RuSn3Pb5 (Amm2) was studied in r2SCAN+SOC, where its average volume per atom equals 27.6 Å^3/atom.
Zr<sub>8</sub>Ga<sub>3</sub>Co (P422) was studied in r2SCAN+rVV10, where its average volume per atom equals 19.7 Å^3/atom.
Ga<sub>4</sub>P<sub>2</sub>AsSb (Cm) was studied in PBEsol, where its average volume per atom equals 22.7 Å^3/atom.
Within MACE-MPA-0 (machine-learned potential), Co<sub>3</sub>Al<sub>4</sub> (C2/m) is found to have an average volume per atom of 12.9 Å^3/atom.
Within r2SCAN, Cs<sub>3</sub>Au<sub>2</sub>I (C2/c) is found to have an average volume per atom of 52.0 Å^3/atom.
Ta<sub>5</sub>Rh (P4/mmm) was studied in PET-OMAD-S (machine-learned potential), where its average volume per atom equals 17.0 Å^3/atom.
Within r2SCAN, MgCdZn<sub>2</sub>Te<sub>4</sub> (Cm) is found to have an average volume per atom of 31.5 Å^3/atom.
Within SevenNet-0 (machine-learned potential), NdBi2O4I (P4/mmm) is found to have an average volume per atom of 19.8 Å^3/atom. Measurements on NdBi2O4I (P4/mmm) find a volume of 18.84 Å³/atom (diffraction).